Computed values

Crystal  Symmetry  Functional  Remark  Result  experiment
rhombohedral barium cyanamide  -  r²SCAN  -  K_0 40 GPa  BaCN2 (tetragonal, I4/mcm): bulk modulus = 69 GPa (powder, 300 K, high-pressure synchrotron X-ray diffraction in diamond anvil cell)
Sr8Cu8BrF31  Cm, no. 8  r2SCAN+U  -  calculated band gap 2.69 eV  -
Ga2SiSe (101)  I-42d, no. 122  r²SCAN  may be polar  surface energy per unit area 0.85 J/m2  -
ThIr2Si2  I4/mmm, no. 139  r²SCAN  -  G-modulus 123 GPa; elastic modulus 306 GPa  -